Computed values

Formula & Space group & System & Method & Remark & Result & experiment \\
\hline
Hg4CdSeTe4 & I-4, #82 & - & DFT-PBE & - & theoretical band gap Eg 0.0 eV & - \\
Li2ZrF6 & P-31m & +0.5% biaxial strain in the (0001) plane & RPBE & doubtful & hole eff. mass (directional harmonic avg.) 2.257 m_0 & - \\
Cd2SSe & Pmn21 & on the lattice of Sn2SSe & r²SCAN+rVV10 & without LO-TO splitting & top zone-centre optical mode 244 cm⁻¹ & - \\
La2LuCr3O9 & P63cm, #185 & - & DFT-r2SCAN & - & magnetic moment 0.0 Bohr magnetons per atom & - \\
rhombohedral Sb & R-3m, #166 & -0.5% uniaxial strain along [11-20] & DFT-PBEsol & - & strain averaged over the two transverse directions 0.176 % & - \\
In2PAs & Pmm2, #25 & - & GFN1-xTB (tight binding) & - & average volume per atom 27 Å3/atom & - \\
HfTa3C4 & Pm-3m & +3% biaxial strain in the (111) plane & SevenNet-0 (machine-learned potential) & - & total energy per atom referenced to zero strain 26.05 meV/atom; avg. in-plane stress (+ = tension) 12.03 GPa & - \\
marcasite-type OsSb2 & - & -1% uniaxial strain along [100] & DFT-r2SCAN & - & hole eff. mass (directional harmonic avg.) 0.432 m_0; total energy per atom referenced to zero strain 1.519 meV/atom; uniaxial stress (+ tensile, − compressive) -2.232 GPa & - \\
BaPbSn2O6 & Amm2, #38 & - & optB88-vdW & - & lowest optical phonon frequency at Γ (imaginary shown as negative) -62.81 cm⁻¹ & - \\
Ga3P2As & P3m1, #156 & - & r²SCAN+rVV10 & - & elastic modulus C33 175.7 GPa; elastic modulus C44 47.91 GPa; ν (Hill average) 0.236; HV (empirical estimate) 8.215 GPa; polycrystalline longitudinal elastic wave velocity vl 5.858 km s⁻¹; polycrystalline transverse sound velocity 3.444 km s⁻¹ & - \\
Ti2MnIr & P4/mmm, #123 & - & DFT-PBE & - & average volume per atom 14 Å3/atom & - \\
RuFeAl2 & P4/mmm & at 4 GPa & DFT-r2SCAN & doubtful & magnetic moment 0.5 Bohr magnetons per atom & - \\
SnSTe & P63mc, #186 & - & PBE+D3(BJ) & - & mass per unit volume 5.992 g/cc; average nearest-neighbor distance 2.818 Å; lattice constant a 3.559 Å; lattice parameter c 14.07 Å; average of the 6 shortest interatomic distances from the Sn site 2.930 Å & - \\
TiNiSi2 & P4/mmm, #123 & +2.4% uniaxial strain along [001] & PET-MAD-S 1.6 (machine-learned potential) & - & total energy per atom referenced to zero strain 4.877 meV/atom; uniaxial stress (+ tensile, − compressive) 5.367 GPa & - \\
VN & P63/mmc & - & PET-OMAD-S (machine-learned potential) & - & bulk modulus 322 GPa & VN (B1, Fm-3m): bulk modulus = 268 GPa (film on MgO substrate) \\
Hf2W & Cmmm, #65 & - & PET-MAD-S 1.6 (machine-learned potential) & - & average volume per atom 20 Å3/atom & - \\
ZrNb5 & P2/m, #10 & -0.75% uniaxial strain along [010] & PBE+SOC & - & density of states within about 0.2 eV of the Fermi energy 1.492 states/eV per atom & - \\
GaAlN2 & Pmc21, #26 & - & DFT-PBEsol & - & lattice constant a 3.149 Å; cell parameter along the b axis 5.442 Å; lattice parameter c 5.097 Å; mass per unit volume 4.743 g/cc; average nearest-neighbor distance 1.905 Å; shortest Ga–neighbor distance in the first coordination shell 1.944 Å & - \\
rocksalt HgS & Fm-3m, #225 & - & r²SCAN+D3(BJ) & - & average volume per atom 21 Å3/atom & HgS (F-43m): volume = 25.05 Å³/atom (diffraction) \\
TaSbV2O10 & P4, #75 & - & DFT-PBE & - & me* 1.27 m_0 & - \\
La2Pd3IrSn4 & P4mm, #99 & - & DFT-PBE & - & mass per unit volume 9.129 g/cc; average nearest-neighbor distance 2.822 Å; lattice constant a 4.635 Å; lattice parameter c 10.70 Å; average distance from the Sn site to its first coordination shell 2.683 Å & - \\
Mg2BiTe2 & P63/mmc, #194 & - & PET-OMat-S (machine-learned potential) & doubtful: it includes the strain energy of another functional's geometry & heat of formation -0.2 eV/atom & - \\
MgY2C2 & P-6m2 & - & DFT-r2SCAN & - & average volume per atom 18 Å3/atom & - \\
AlBiFe2O6 & R3, #146 & - & DFT-PBEsol & - & largest local spin magnetic moment μ_spin 3.642 Bohr magnetons & - \\
Si2CN4 & Aea2, #41 & +2.4% biaxial strain in the (001) plane, other dimensions held & MACE-MPA-0+D3(BJ) (machine-learned potential) & - & total energy per atom referenced to zero strain 21.47 meV/atom; avg. in-plane stress (+ = tension) 10.23 GPa & - \\
γ-Si3N4 & Fd-3m, #227 & - & DFT-PBE & - & average volume per atom 8 Å3/atom & Si3N4 (P63/m): volume = 10.42 Å³/atom (diffraction) \\
hexagonal-diamond Ge & - & - & GFN1-xTB (tight binding) & - & elastic modulus C44 27.03 GPa; ν (Hill average) 0.303; HV (empirical estimate) 4.774 GPa; polycrystalline longitudinal elastic wave velocity vl 4.756 km s⁻¹; polycrystalline transverse sound velocity 2.526 km s⁻¹; Debye temperature from elastic wave velocities 290.0 K & Ge (Fd-3m): Poisson's ratio = 0.28, longitudinal speed of sound = 5.41 km/s, transverse speed of sound = 3.1 km/s (293 K), Debye temperature = 360 K (approximate value); Ge (diamond, Fd-3m): Knoop hardness = 780 kgf/mm² (300 K) \\
MgHgSnGeO6 & R3, #146 & - & SevenNet-l3i5 (machine-learned potential) & - & elastic modulus C44 31.44 GPa; ν (Hill average) 0.323; polycrystalline longitudinal elastic wave velocity vl 5.229 km s⁻¹; polycrystalline transverse sound velocity 2.676 km s⁻¹; Debye temperature from elastic wave velocities 390.8 K & - \\
LuAlTa2Se8 & Cm & - & DFT-PBEsol & - & me* 0.48 m_0 & - \\
Si2GeO6 & C2, #5 & -2% biaxial strain in the (001) plane & DFT-PBEsol & - & lattice constant a 8.483 Å; cell parameter along the b axis 4.823 Å; lattice parameter c 5.564 Å; mass per unit volume 3.280 g/cc; average nearest-neighbor distance 1.649 Å; shortest Ge–neighbor distance in the first coordination shell 1.756 Å & - \\
Sr4PdPb & Pmn21, #31 & -3.6% uniaxial strain along [010] & DFT-PBE & - & longest Pb bond length in the first coordination shell 3.897 Å; strain averaged over the two transverse directions 1.109 % & - \\
PtNiSi & F-43m & at 15 GPa & AM05 & - & average volume per atom 13 Å3/atom & - \\